First-principles data

At the r2SCAN level, Cr1 N1 (P63/mmc, #194) shows an αs (opaque sample) of 55 %, a luminous transmittance T_lum for a 10 nm thin film of 25 % and an average interband ε₂ between 800 and 2500 nm of 16. At the r2SCAN level, Al1 Ga1 Hg1 S4 (I-4, #82) shows a dNN(Al–S) of 2.26 Å, a dNN(Ga–S) of 2.29 Å and a dNN(Hg–S) of 2.56 Å. At the r2SCAN level, Al1 Pt1 Sr1 (Pnma, #62) shows an Al quadrupolar coupling constant CQ (absolute value) of 5.25 MHz and a highest zero-field quadrupole resonance frequency of the Al nuclei of 1.48 MHz. According to r2SCAN+rVV10, C8H9NOS (P-1) has a volume per atom of 9.6 Å³ per atom. In the lab, it shows a volume of 10.35 Å³/atom (223 K, diffraction).